First-principles data

Formula, Symmetry, Theory, Result, experiment
Sc2In2AlGa3O12, R3, DFT (PBE), mass density 5.645 g/cm³; average nearest-neighbour interatomic distance 1.976 Å; length of lattice vector a 5.240 Å; lattice constant c 27.75 Å; mean nearest-neighbour (NN) distance of aluminum for a coordination number of 6 1.975 Å; mean nearest-neighbour (NN) distance of gallium for a coordination number of 6 2.046 Å, -
Tl2TiF6, P-3m1, DFT (PBE), mass density 6.066 g/cm³; average nearest-neighbour interatomic distance 2.152 Å; length of lattice vector a 6.032 Å; lattice constant c 4.957 Å; mean nearest-neighbour (NN) distance of thallium for a coordination number of 12 3.094 Å, "a = 5.961, c = 4.856 Å (powder X-ray diffraction)"
TiO2, P3221, DFT (PBEsol), mass density 2.244 g/cm³; length of lattice vector a 5.713 Å; lattice constant c 6.274 Å; mean nearest-neighbour (NN) distance of titanium for a coordination number of 4 1.808 Å, "TiO2 (rutile, P42/mnm): density 4245 kg/m³, or 4.245 g/cm³ (calculated from lattice parameters)"
AlInGa4P4As2, Cm, DFT (PBEsol), mass density 4.415 g/cm³; average nearest-neighbour interatomic distance 2.387 Å; length of lattice vector a 6.839 Å; lattice parameter b 11.86 Å; lattice constant c 6.838 Å; angle β between the conventional lattice vectors a and c 109.7 °, -
Cs4BiNbBr3Cl9, Cm, DFT (PBE), mass density 3.319 g/cm³; average nearest-neighbour interatomic distance 2.799 Å; length of lattice vector a 13.58 Å; lattice parameter b 7.841 Å; lattice constant c 13.83 Å; angle β between the conventional lattice vectors a and c 108.9 °, -
W3MoSe4Te2S2, Pm, PBE+D3(BJ), mass density 8.775 g/cm³; average nearest-neighbour interatomic distance 2.501 Å; length of lattice vector a 5.694 Å; lattice parameter b 3.298 Å; lattice constant c 12.93 Å; angle β between the conventional lattice vectors a and c 91.12 °, -
Cd5ZnP2Bi2, Cmmm, DFT (PBEsol), mass density 6.804 g/cm³; average nearest-neighbour interatomic distance 2.586 Å; length of lattice vector a 8.684 Å; lattice parameter b 8.950 Å; lattice constant c 6.954 Å; mean nearest-neighbour (NN) distance of bismuth for a coordination number of 6 2.976 Å, -
InGa2AlS6, R3, DFT (r2SCAN), mass density 4.163 g/cm³; average nearest-neighbour interatomic distance 2.402 Å; length of lattice vector a 6.231 Å; lattice constant c 16.86 Å; mean nearest-neighbour (NN) distance of gallium for a coordination number of 6 2.480 Å; mean nearest-neighbour (NN) distance of indium for a coordination number of 6 2.619 Å, -